DFT results

HgCd5S3Se3 (space group P3m1) | PET-OMat-S+D3(BJ) (machine-learned potential) | modulus of rigidity (Hill average): 14.55 GPa | Hill-averaged Young's modulus: 40.01 GPa | elastic stiffness c11: 77.64 GPa | elastic stiffness c12: 42.94 GPa | elastic stiffness c13: 38.54 GPa | elastic stiffness c33: 83.44 GPa
ScPtRhIn (space group F-43m) | HSE06 | volume per atom: 16.9 Å^3/atom
Cs3SbTe3 (space group R3m) | evGW0@PBEsol | theoretical energy gap: 2.43 eV
monoclinic tungstic oxide (space group P21/c), ε_[100] = -1%, uniaxial | HSE06 (remark: without LO-TO splitting) | highest-frequency Γ mode without LO–TO splitting: 1113 cm⁻¹
Y2NiZn (space group Amm2) | PBEsol | bulk modulus: 71 GPa
GaPbO3 (space group P-31m) | r²SCAN | formation energy from the elements: -1.42 eV/atom
MgMoAu2 (space group P4/mmm) | BLYP (remark: doubtful) | N(E) within ~0.2 eV of EF: 0.529 states/eV per atom
Sr4In6O12Te (space group I-43m) | r²SCAN | volume per atom: 23.4 Å^3/atom
InAuZrCl6 (space group P3m1) | SCAN (remark: doubtful: the cell and its end members may not have kept one structure) | E_mix (ref. In2ZrCl6 and Au2ZrCl6, both P-3m1): -2.688 meV/atom
Li2HfZnIn2 (space group I4mm) | HISS | theoretical energy gap: 0.00 eV
InGaScP3 (space group P63mc) | r2SCAN+rVV10 | hole eff. mass (directional harmonic avg.): 0.376 m0
double perovskite barium zinc tungstate | PBEsol (remark: without LO-TO splitting) | highest-frequency Γ mode without LO–TO splitting: 808 cm⁻¹ [expt.: highest zone-centre phonon = 822 cm⁻¹ (powder, Raman)]
Co2NiSi3P6 (space group C2), (010) plane strained biaxially by +1.2% | r²SCAN | N(E) within ~0.4 eV of EF: 0.466 states/eV per atom | E(ε) − E(0): 2.167 meV/atom | mean biaxial stress (tension positive): 1.789 GPa
Mg2CdZn3S6 (space group P3m1) | r²SCAN | me*: 0.22 m0
CrGeS2 (space group R-3m) | HSE12s (remark: not the ground state) | magnetic moment: 0.76 μB per atom
CdZn2Ga (space group P4/mmm), on the lattice of AuZn2Ga | r²SCAN | ρ0λ along c: 20.61 10⁻¹⁶ Ω m²